Compound & Space group & Case & Functional & Remark & Result & experimental value \\
\hline
BaPbZr2O6 & Fm-3m, no. 225 & - & MACE-MPA-0+D3(BJ) (machine-learned potential) & without LO-TO splitting & top optical phonon 796 cm-1 & - \\
LaZn2 & P6/mmm, no. 191 & - & WC & - & density of states within about 0.2 eV of the Fermi level 0.825 states/eV per atom; mean Fermi velocity 4.035 10⁵ m/s & - \\
MnFeCoSn & F-43m, no. 216 & - & optB88-vdW & - & net moment 1.02 μB/atom & saturation moment per atom 1.025 μB (5 K, SQUID-VSM magnetometry) \\
Ga4PSb3 & Pmm2 & on the lattice of In4PSb3 & DFT-PBE & - & calculated band gap 0.00 eV & - \\